First-principles data

| compound | symmetry | system | method | remark | result | experiment |
|---|---|---|---|---|---|---|
| ordered Sb2S0.5Se0.5Te2 | R3m | Cl_{S}, 1 in 4 | r2SCAN+D3(BJ) | - | lattice constant a 4.234 Å; lattice constant c 59.69 Å; mean distance from the doped site to its 6 nearest neighbours 3.061 Å; change in volume per atom 2.374 % | - |
| Ba3SrNb2O9 | P-3m1 | As substituting for Nb, 1 in 4 | HSE | - | lattice constant a 5.887 Å; lattice constant c 7.548 Å; mean distance from the doped site to its 3 nearest neighbours 1.777 Å; change in volume per atom -3.358 % | - |
| YAlO3 | Pnma | H substituting for O (5-fold site), 4.17% H | HSE | - | lattice constant a 5.291 Å; lattice constant b 7.345 Å; lattice constant c 5.229 Å; mean distance from the doped site to its 2 nearest neighbours 1.998 Å; change in volume per atom 0.287 % | - |
| GeSbF5 | P1 | - | r2SCAN+rVV10 | doubtful: two programs disagree under rev-vdW-DF2 | lattice constant a 5.579 Å | - |
| TiMo$_2$VS$_8$ | P3m1, trigonal | point defect Ta$_{Mo}$ (site 1 of 2), 1/6 substitution | r2SCAN+D3(BJ) | - | lattice constant a 3.223 Å; lattice constant c 24.25 Å; mean distance from the doped site to its 6 nearest neighbours 2.440 Å; change in volume per atom 0.596 % | - |
| YNb2O6 | C2/m | - | r²SCAN | - | lattice constant a 10.12 Å; lattice constant b 3.833 Å; lattice constant c 7.092 Å; density 5.035 g/cm³; mean distance to the nearest neighbour 1.950 Å; β of the conventional cell 117.2 ° | - |
| Bi$_6$MoO$_{12}$ | R-3, rhombohedral | point defect P$_{O}$ (next to 2 Bi), 1/24 substitution | HSE | - | lattice constant a 10.69 Å; lattice constant c 9.657 Å; mean distance from the doped site to its 2 nearest neighbours 2.619 Å | - |
| montroydite (HgO) | Pnma | - | r2SCAN+D3(BJ) | - | lattice constant a 6.686 Å; lattice constant b 5.494 Å; lattice constant c 3.534 Å; density 11.08 g/cm³; mean distance to the nearest neighbour 2.057 Å; mean distance from Hg to its 2 nearest neighbours 2.060 Å | a = 6.612, b = 5.52, c = 3.521 Å (on the paper's own axes), density = 11.14 g/cm³ (293 K, red form) |